{"formula": "WC-type niobium nitride", "case": "at 3 GPa", "xc": "DFT (PBEsol)", "volume change [%]": -0.872}
{"formula": "α-titanium", "case": "-0.8% biaxial strain in the (0001) plane", "xc": "r2SCAN meta-GGA", "resistivity–mean free path product in the basal plane [10⁻¹⁶ Ω m²]": 13.51, "bulk resistivity × MFP, c direction [10⁻¹⁶ Ω m²]": 10.18, "E_strain [meV atom⁻¹]": 1.610, "⟨σ_∥⟩ (tension positive) [GPa]": -1.830}
{"formula": "zinc blende ZnS", "case": "-3% biaxial strain in the (001) plane", "xc": "HSE06 hybrid DFT", "theoretical E_g [eV]": 3.5, "measured": "unstrained ZnS (zincblende, F-43m): band gap = 3.7 eV (300 K)"}
{"formula": "CuAu-ordered Ga2PAs", "xc": "PBE+D3(BJ)", "theoretical minimum vertical band gap [eV]": 1.077, "measured": "GaP0.5As0.5 (alloy, F-43m): smallest direct gap = 2.04 eV (polycrystal, 1e+17 carriers per cm³, 300 K, electroreflectance)"}
{"formula": "InP (indium phosphide)", "xc": "rSCAN", "conduction-band effective mass [m₀]": 0.07, "measured": "electron mass = 0.077 m_e (zincblende, 300 K)"}
{"formula": "tetragonal Li2CAs2", "sg": "I4/mmm", "xc": "PET-OMat-S (machine-learned potential)", "remark": "doubtful: the cell is unstable against strain in DFT", "Voigt–Reuss–Hill shear modulus [GPa]": 4.61, "VRH-averaged elastic modulus E [GPa]": 12.78, "C11 [GPa]": 33.42, "C12 [GPa]": 9.90, "C13 [GPa]": 15.66, "C33 [GPa]": 21.15}
{"formula": "Ge2SiC", "sg": "P-4m2", "case": "-3% uniaxial strain along [001], other dimensions held", "xc": "PBE+D3", "density of electronic states g(E) within roughly 0.2 eV on either side of the Fermi level [states/eV per atom]": 0.042, "E_strain [meV atom⁻¹]": 9.550, "σ_uniaxial (tensile > 0) [GPa]": -6.196}
{"formula": "ZnTe (zinc telluride)", "case": "+3% uniaxial strain along [111]", "xc": "DFT (PBEsol)", "remark": "doubtful", "average transverse strain [%]": -0.553}
{"formula": "tetragonal TiTaRu2", "sg": "P4/mmm", "xc": "r2SCAN meta-GGA", "volume [Å^3/atom]": 15}
{"formula": "AlB2-type HfB2", "sg": "P6/mmm", "xc": "PBEsol+SOC", "density of electronic states g(E) within roughly 0.2 eV on either side of the Fermi level [states/eV per atom]": 0.099}
{"formula": "IrRhAl2", "sg": "P4/mmm", "xc": "PET-OMAD-S (machine-learned potential)", "Voigt–Reuss–Hill shear modulus [GPa]": 107.3, "VRH-averaged elastic modulus E [GPa]": 275.1, "maximum zone-centre vibrational frequency of the computational cell [cm^-1]": 346.5, "mixing energy relative to IrAl and RhAl in the Pm-3m structure [meV atom⁻¹]": -4.184, "Poisson's ratio (Hill)": 0.281, "polycrystalline longitudinal elastic wave velocity v_l [km/s]": 5.675}
{"formula": "rhombohedral KO3Br", "sg": "R3m", "xc": "HSE06@PBE", "theoretical minimum vertical band gap [eV]": 5.027}
{"formula": "rock salt nickel hydride", "xc": "r2SCAN meta-GGA", "density of electronic states g(E) within roughly 0.2 eV on either side of the Fermi level [states/eV per atom]": 0.379, "average electron speed at the Fermi level [10⁵ m/s]": 4.449, "ħω_p (directional average) [eV]": 5.835, "orientation-averaged ρλ product [10⁻¹⁶ Ω m²]": 6.953}
{"formula": "tetragonal NbRhCoAl", "sg": "P4mm", "xc": "MACE-MPA-0 (machine-learned potential)", "Voigt–Reuss–Hill shear modulus [GPa]": 86.23, "VRH-averaged elastic modulus E [GPa]": 226.5, "C11 [GPa]": 306.9, "C12 [GPa]": 117.6, "C13 [GPa]": 164.1, "C33 [GPa]": 324.5}
{"formula": "hcp hafnium", "xc": "DFT (PBE)", "softest optical mode frequency at q = 0 (negative if unstable) [cm^-1]": 82.47}
{"formula": "hexagonal BaScGeH", "sg": "P-6m2", "xc": "B3LYP", "remark": "doubtful: the step to a band edge, which was taken from another method's bands, may not hold here", "theoretical E_g [eV]": 0.5}
{"formula": "beta-Sn", "sg": "I41/amd", "case": "-0.8% biaxial strain in the (001) plane", "xc": "GFN1-xTB (tight binding)", "E_strain [meV atom⁻¹]": 2.364, "⟨σ_∥⟩ (tension positive) [GPa]": -2.157}
{"formula": "elpasolite K2NaInF6", "xc": "PET-OMAD-S (machine-learned potential)", "polycrystalline longitudinal elastic wave velocity v_l [km/s]": 4.475, "polycrystalline transverse sound velocity [km/s]": 2.490, "Debye temperature Θ_D from the average sound velocity [K]": 328.4}
{"formula": "c-boron arsenide", "case": "at 12 GPa", "xc": "DFT (PBEsol)", "theoretical minimum vertical band gap [eV]": 3.360, "measured": "BAs (zinc blende, F-43m) at ambient pressure: smallest direct gap = 4.12 eV (300 K, spectroscopic ellipsometry)"}
{"formula": "fcc calcium", "case": "+1.5% shear strain between [001] and [110]", "xc": "r2SCAN meta-GGA", "density of electronic states g(E) within roughly 0.2 eV on either side of the Fermi level [states/eV per atom]": 1.159, "ħω_p (directional average) [eV]": 4.678, "orientation-averaged ρλ product [10⁻¹⁶ Ω m²]": 12.45, "E_strain [meV atom⁻¹]": 0.566, "tangential stress [GPa]": 0.265}
{"formula": "antifluorite rubidium sulfide", "sg": "Fm-3m", "xc": "r2SCAN meta-GGA", "lattice constant a [angstrom]": 7.773, "ρ [g/cm3]": 2.870, "average nearest-neighbor distance [angstrom]": 3.366, "d_min(S–first shell) [angstrom]": 3.366, "longest S–neighbour distance in the first coordination sphere [angstrom]": 3.366, "measured": "a = 7.665 Å (fluorite or antifluorite type), density = 2.91 g/cm³ (cubic, 298 K)"}
{"formula": "tetragonal GaAl2P2N", "sg": "I-4m2", "xc": "WC", "conduction-band effective mass [m₀]": 0.12}
{"formula": "rutile ruthenium dioxide", "case": "at 6 GPa", "xc": "DFT (PBEsol)", "lattice constant a [angstrom]": 4.428, "c-axis lattice parameter [angstrom]": 3.081, "ρ [g/cm3]": 7.315, "average nearest-neighbor distance [angstrom]": 1.917, "d_min(O–first shell) [angstrom]": 1.917, "longest O–neighbour distance in the first coordination sphere [angstrom]": 1.961, "measured": "RuO2 (tetragonal, P42/mnm) at ambient pressure: a = 4.51, c = 3.11 Å, density = 7.05 g/cm³ (298 K)"}
{"formula": "chalcopyrite magnesium germanium arsenide", "xc": "DFT (PBEsol)", "softest optical mode frequency at q = 0 (negative if unstable) [cm^-1]": 62.50, "directionally averaged lattice thermal conductivity κ_L at 300 K [W/(m K)]": 8.916, "κ_L perpendicular to c at 300 K [W/(m K)]": 8.798, "c-axis κ_lat at 300 K [W/(m K)]": 9.152, "isotropic average of the lattice thermal conductivity tensor at 300 K in the absence of isotopic disorder [W/(m K)]": 9.051}
{"formula": "cubic YC6", "sg": "Pm-3m", "xc": "r2SCAN meta-GGA", "density of electronic states g(E) within roughly 0.2 eV on either side of the Fermi level [states/eV per atom]": 0.290}
{"formula": "SbIn", "sg": "Pm-3m", "case": "on the lattice of RhIn", "xc": "DFT (PBEsol)", "ρ(300 K) [μΩ·cm]": 2}
{"formula": "TiN (titanium nitride)", "case": "-3.6% uniaxial strain along [110]", "xc": "MEAM (force field)", "E_strain [meV atom⁻¹]": 20.64, "σ_uniaxial (tensile > 0) [GPa]": -19.71}
{"formula": "Mg3NF3", "sg": "Pm-3m", "case": "+2.4% biaxial strain in the (111) plane, other dimensions held", "xc": "GW (G0W0@PBE)", "theoretical minimum vertical band gap [eV]": 5.927}
{"formula": "alpha-boron", "sg": "R-3m", "case": "-1% biaxial strain in the (0001) plane", "xc": "DFT (PBEsol)", "lattice constant a [angstrom]": 4.824, "c-axis lattice parameter [angstrom]": 12.51, "ρ [g/cm3]": 2.563, "average nearest-neighbor distance [angstrom]": 1.713, "d_min(B–first shell) [angstrom]": 1.663, "longest B–neighbour distance in the first coordination sphere [angstrom]": 1.957, "measured": "unstrained B (α-rhombohedral, R-3m): a = 4.908, c = 12.567 Å (hexagonal cell); unstrained B (β, R-3m): density = 2.34 g/cm³ (single crystal, 293 K)"}
{"formula": "tetragonal Ti2RuAl", "sg": "P4/mmm", "xc": "MACE-MPA-0 (machine-learned potential)", "C44 [GPa]": 69.20, "Poisson's ratio (Hill)": 0.333, "polycrystalline longitudinal elastic wave velocity v_l [km/s]": 5.550, "polycrystalline transverse sound velocity [km/s]": 2.775, "Debye temperature Θ_D from the average sound velocity [K]": 374.6}
{"formula": "ZrSiO4", "sg": "I41/amd", "xc": "DFT (PBEsol)", "remark": "without LO-TO splitting", "top zone-centre optical mode [cm^-1]": 999, "measured": "highest zone-centre phonon = 1008 cm⁻¹ (zircon, tetragonal, Raman spectroscopy)"}
{"formula": "AlAs (aluminum arsenide)", "xc": "MACE-MPA-0 (machine-learned potential)", "volume [Å^3/atom]": 23, "measured": "volume = 22.67 Å³/atom (diffraction)"}